First-principles data

* Al-Cu compound AlCu (P6/mmm), -2.4% uniaxial deformation along [1-100]: HSEsol (remark: doubtful: differences from other cells or methods may come from unequal k-meshes, smearings or other settings; without LO-TO splitting) highest Γ-point phonon frequency 358 cm-1
* calcium yttrium carbide CaYC<sub>4</sub> (Cmmm), +2% uniaxial deformation along [001]: HSE06 V/N 14.7 A^3/atom
* Al<sub>3</sub>SbAs<sub>2</sub> (I-4m2): RS-DDH calculated band gap 1.71 eV
* Zn4SSe2Te (Cmmm): LDA+U+SOC DOS within ~0.2 eV of E<sub>F</sub> 0.263 states/eV per atom
* Ta2V3Ni (R-3m): vdW-DF-cx V/N 14.2 A^3/atom
* Co-Pt compound CoPt<sub>7</sub> (Fm-3m): EAM (force field) (remark: without LO-TO splitting) highest Γ-point phonon frequency 197 cm-1
* LiNaMoO4 (I-4): SevenNet-0 (machine-learned potential) V/N 16.8 A^3/atom
* CsO<sub>4</sub>Br (F-43m): LDA bulk modulus B 26 GPa
* SiP (R-3m), -2% biaxial strain in the (0001) plane: BLYP+D3 V/N 21.3 A^3/atom; vs expt.: unstrained SiP (Cmc21): volume = 20.64 Å³/atom (293 K, diffraction)
* Al<sub>3</sub>PNSb (P3m1): r²SCAN DOS within ~0.4 eV of E<sub>F</sub> 0.147 states/eV per atom
* KLaSn2O6 (C2/m): TM calculated smallest valence-to-conduction band gap at the same k-point 2.637 eV
* Na<sub>2</sub>SnGeCl<sub>6</sub> (R3), under uniaxial strain of -1.5% in the [1-100] direction, other dimensions fixed: LDA calculated band gap 2.53 eV